First-principles data

Calculations on Co3Sn2S2 in R-3m (+1% biaxial strain in the (0001) plane, other dimensions held) with PBE+rVV10L+U yield a largest local magnetic moment (spin contribution) of 1.183 μ_B. When unstrained Co3Sn2S2 (rhombohedral shandite, R-3m) is measured, the ordered moment is 0.3 μB (for Co, earlier transport measurements as cited).
With DFT (PBE), we obtain for NiVBiO6 (nickel vanadium bismuth oxide) in Cc a largest local magnetic moment (spin contribution) of 0.937 μ_B.
With DFT (PBEsol), we obtain for orthorhombic Li$_2$MnCl$_4$ in Fmmm ((001) plane strained biaxially by +3%) a largest local magnetic moment (spin contribution) of 4.557 μ_B.
Calculations on trigonal MnCo$_2$Zn$_7$O$_{10}$ in P3m1 with PBE+U yield a largest local magnetic moment (spin contribution) of 4.540 μ_B.
Calculations on CoSeO3F in P21/c with r2SCAN meta-GGA yield a largest local magnetic moment (spin contribution) of 3.060 μ_B.
Calculations on a 2D sheet of CoTiO$_2$Br$_2$ (uniaxial ΔL/L$_0$ = -1% along the in-plane direction orthogonal to a shortest lattice vector) with DFT-LDA yield a largest local magnetic moment (spin contribution) of 2.386 μ_B.
With DFT (PBE), we obtain for Mn4GeP8 in I41/a a largest local magnetic moment (spin contribution) of 1.150 μ_B.
Calculations on tetragonal Mn$_2$Au$_3$Ni$_3$ in P$\bar{4}$m2 (constrained to the Mn$_2$Pd$_3$Ni$_3$ lattice) with DFT (PBEsol) yield a largest local magnetic moment (spin contribution) of 3.744 μ_B.
Calculations on MnNiF4 in Cmmm (-1% biaxial strain in the (001) plane) with DFT (PBEsol) yield a largest local magnetic moment (spin contribution) of 4.417 μ_B, a strain energy of 1.398 meV atom⁻¹ and a ⟨σ$_∥$⟩ (tension positive) of -1.456 GPa.
Calculations on Fe3NiTi2O8 in C2/c with PBE+U yield a largest local magnetic moment (spin contribution) of 3.720 μ_B.
Calculations on a sheet of FeGaO2Cl2 with HSEsol (remark: not the ground state) yield a largest local magnetic moment (spin contribution) of 4.186 μ_B.
With DFT (PBEsol), we obtain for monoclinic CoZn$_2$O$_3$ in Cm a largest local magnetic moment (spin contribution) of 2.375 μ_B.